Simulation summary

## GaAlNP [R3m, no. 160]
DFT-PBE results
remark: without LO-TO splitting
top zone-centre optical mode: 653 1/cm

## MoNi2Al [Fm-3m]
DFT (LDA) results
remark: without LO-TO splitting
top zone-centre optical mode: 314 1/cm

## K₂TaSbO₆ [Fm3̄m, no. 225]
SevenNet-0 (machine-learned potential) results
remark: without LO-TO splitting
top zone-centre optical mode: 809 1/cm

## rock-salt VN [Fm-3m]
DFT (LDA) results
remark: without LO-TO splitting
top zone-centre optical mode: 407 1/cm

## Zr₁₀AlPb₆Sn [P3̄1m, no. 162]
MACE-MPA-0 (machine-learned potential) results
remark: without LO-TO splitting
top zone-centre optical mode: 303 1/cm

## CsBiO₃ [Pm3̄m, no. 221]
PW91 results
remark: without LO-TO splitting
top zone-centre optical mode: 363 1/cm

## CsNaGe₂Br₆ [Pm, no. 6]
PET-OMAD-S (machine-learned potential) results
remark: without LO-TO splitting
top zone-centre optical mode: 213 1/cm

## ZrTe₂I₂, 2D slab, on the lattice of ThTe2I2
PET-OMat-S (machine-learned potential) results
remark: without LO-TO splitting
top zone-centre optical mode: 218 1/cm

## BaSi₂ [P6/mmm, no. 191], at 2 GPa
RPBE results
remark: without LO-TO splitting
top zone-centre optical mode: 396 1/cm
experimental value: BaSi2 (orthorhombic, Pnma): highest zone-centre phonon 486 cm⁻¹ (film, Raman microscopy)

## HfSc₃N₄ [Pm3̄m, no. 221]
PET-OMAD-S (machine-learned potential) results
remark: without LO-TO splitting
top zone-centre optical mode: 544 1/cm

## wurtzite ZnTe, -2% uniaxial strain along [0001]
PET-OMat-S+D3(BJ) (machine-learned potential) results
remark: without LO-TO splitting
top zone-centre optical mode: 192 1/cm
experimental value: unstrained ZnTe (zinc blende, F-43m): highest zone-centre phonon 177 cm⁻¹ (single crystal, 300 K, off-resonance Raman)

## Sr2TiSnO6 [P4/mmm]
DFT-PBEsol results
remark: without LO-TO splitting
top zone-centre optical mode: 771 1/cm

## hcp Ag [P63/mmc], +1.5% biaxial strain in the (0001) plane
SCC-DFTB (tight binding) results
remark: without LO-TO splitting
top zone-centre optical mode: 103 1/cm

## Ir₂Ni₂SiGe [P3m1, no. 156]
PET-OMat-S (machine-learned potential) results
remark: without LO-TO splitting
top zone-centre optical mode: 282 1/cm

## LaLuAl2O6 [R32]
DFT-PBEsol results
remark: without LO-TO splitting
top zone-centre optical mode: 759 1/cm

## B2 NiAl [Pm3̄m, no. 221], -2.4% uniaxial strain along [001], other dimensions held
PET-OMat-S (machine-learned potential) results
remark: without LO-TO splitting
top zone-centre optical mode: 309 1/cm

## LaAsO₄ [I4₁/amd, no. 141], at 16 GPa
PET-OMat-S+D3(BJ) (machine-learned potential) results
remark: without LO-TO splitting
top zone-centre optical mode: 921 1/cm

## rutile SnO₂ [P4₂/mnm, no. 136], -0.75% uniaxial strain along [001]
revPBE results
remark: without LO-TO splitting
top zone-centre optical mode: 678 1/cm
experimental value: unstrained SnO2 (rutile, P42/mnm): highest zone-centre phonon 779.2 cm⁻¹ (powder, Raman)

## CdCl2-type CoCl₂, -0.8% uniaxial strain along [11-20]
vdW-DF-cx results
remark: without LO-TO splitting
top zone-centre optical mode: 277 1/cm

## rock-salt TiN [Fm-3m]
SevenNet-l3i5 (machine-learned potential) results
remark: without LO-TO splitting
top zone-centre optical mode: 486 1/cm

## Zr2CSn MAX phase [P63/mmc]
DFT-r2SCAN results
remark: without LO-TO splitting
top zone-centre optical mode: 551 1/cm

## WC-type NbN [P6̄m2, no. 187], at 4 GPa
PET-OMat-S (machine-learned potential) results
remark: without LO-TO splitting
top zone-centre optical mode: 545 1/cm

## HfTiSi₂ [Pmmm, no. 47]
PET-OMat-S (machine-learned potential) results
remark: without LO-TO splitting
top zone-centre optical mode: 356 1/cm

## W₃MoSe₄Te₄ [Cm, no. 8]
MACE-MPA-0+D3(BJ) (machine-learned potential) results
remark: without LO-TO splitting
top zone-centre optical mode: 296 1/cm

## NbW [Cmmm, no. 65], at 3 GPa
PET-OMat-S (machine-learned potential) results
remark: without LO-TO splitting
top zone-centre optical mode: 226 1/cm

## Sn2SbAuSe5 [P3m1]
PET-OMAD-S (machine-learned potential) results
remark: without LO-TO splitting
top zone-centre optical mode: 187 1/cm

## BaGa2H2 [P-3m1], +3% uniaxial strain along [0001], other dimensions held
DFT-r2SCAN results
remark: without LO-TO splitting
top zone-centre optical mode: 1462 1/cm

## Ba₂OBr₂ [Ibam, no. 72], on the lattice of Ba2OI2
DFT-r2SCAN results
remark: without LO-TO splitting
top zone-centre optical mode: 379 1/cm

## wurtzite CuCl
SevenNet-l3i5 (machine-learned potential) results
remark: without LO-TO splitting
top zone-centre optical mode: 235 1/cm
experimental value: CuCl (F-43m): highest zone-centre phonon 166 cm⁻¹ (4.2 K, inelastic neutron scattering)

## SiTe₂ [I4̄2d, no. 122]
DFT-PBEsol results
remark: without LO-TO splitting
top zone-centre optical mode: 374 1/cm

## HgZn₃S₄ [Pm, no. 6], +1% biaxial strain in the (010) plane
DFT-r2SCAN results
remark: without LO-TO splitting
top zone-centre optical mode: 335 1/cm

## HfSnO₄ [Cmmm, no. 65], +1.5% shear strain between [010] and [001]
DFT-PBE results
remark: without LO-TO splitting
top zone-centre optical mode: 725 1/cm